Simulation summary

orthorhombic ordered Zr1.5Ti0.5N in Imma, atomic ordering with Ima2 symmetry
functional: revTPSS
calculated band gap: 0.0 eV

orthorhombic CrTaO4 in Cmmm, -3% (001) biaxial strain, out-of-plane dimension fixed
functional: r2SCAN
calculated band gap: 0.5 eV
experimental value: unstrained CrTaO4 (alloy, P42/mnm): band gap = 2.82 eV (UV-vis diffuse reflectance)

hexagonal W2Mn3Si in P6_3/mmc, -3.6% axial strain in the [0001] direction
functional: AM05
calculated band gap: 0.0 eV

monoclinic Cd4Mn2Se3Te3 in Pm, biaxial ε_∥ = -2.4%, (001) plane
functional: HSE06
calculated band gap: 1.2 eV

rhombohedral Ir3NiSi4 in R3, keeping the Co3NiSi4 lattice
functional: PBEsol
calculated band gap: 0.0 eV

tetragonal CsSnIBr2 in P4/mmm, -2% axial strain in the [110] direction
functional: PBE
calculated band gap: 0.4 eV
experimental value: unstrained CsSnIBr2 (alloy, Pm-3m): band gap = 1.65 eV (optical absorption onset)

trigonal Cd2HgZnS4 in P3m1, ordering with P3m1 symmetry, 40% of pairs unlike
functional: PBE0@PBE
calculated band gap: 2.2 eV

monoclinic Os2P2NCl in Pc, -2.25% axial strain in the [010] direction
functional: HSE06@PBE
calculated band gap: 0.7 eV

trigonal CdBeSSe in P3m1
functional: PBE0
calculated band gap: 2.8 eV

monoclinic WTa3STe7 in Pm
functional: LDA
calculated band gap: 0.0 eV

monoclinic HfZrSi3 in Cc, -3.6% (001) biaxial strain, out-of-plane dimension fixed
functional: r2SCAN
calculated band gap: 0.0 eV

tetragonal ordered PbS0.25Se0.75 in I4/mmm
functional: SCAN
calculated band gap: 0.4 eV

trigonal TaWSe2Te2 in P3m1, biaxial ε_∥ = -0.75%, (0001) plane
functional: LDA
calculated band gap: 0.0 eV

CrVO4-type VPO4 in Cmcm
functional: PBE
remark: not the ground state; doubtful: so small a gap may close between the k-points
calculated band gap: 0.0 eV

tetragonal Ga4NPAs2 in I-4
functional: HSE06@PBE
calculated band gap: 1.2 eV

orthorhombic Ba2Sr2MoRuO8 in Amm2
functional: HSE06
calculated band gap: 0.8 eV

trigonal LaYIn2O6 in P3m1
functional: HSE06@PBE
calculated band gap: 2.8 eV

tetragonal NiCu8Sb3 in I-4m2, +0.5% axial strain in the [001] direction
functional: PBEsol
calculated band gap: 0.0 eV

tetragonal ordered Ge0.1Si0.9 in I-4, biaxial ε_∥ = -1.6%, (001) plane
functional: GLLB-SC
calculated band gap: 0.7 eV

MgZnO2 in R-3m, -1% uniaxial strain along [0001]
functional: revPBE
calculated band gap: 2.8 eV
experimental value: Mg0.5Zn0.5O (alloy): band gap = 4.5 eV (film)

orthorhombic ZnIn2O4 in Pnma, 6 GPa
functional: PBE
calculated band gap: 0.8 eV

monoclinic BaSrTi2O6 in Cm, biaxial ε_∥ = +2%, (001) plane
functional: HSE06
calculated band gap: 3.7 eV
experimental value: BaSrTi2O6 (alloy, Pm-3m): band gap = 3.46 eV (film, optical absorption edge)

tetragonal SnO2 in P4_2/nmc
functional: GW (G0W0 from LDA)
calculated band gap: 1.6 eV
experimental value: SnO2 (P42/mnm): band gap = 3.5 eV (n-type electrode)

orthorhombic PdNiGeSi in Pmc2_1, biaxial ε_∥ = -1%, (001) plane
functional: LDA
calculated band gap: 0.0 eV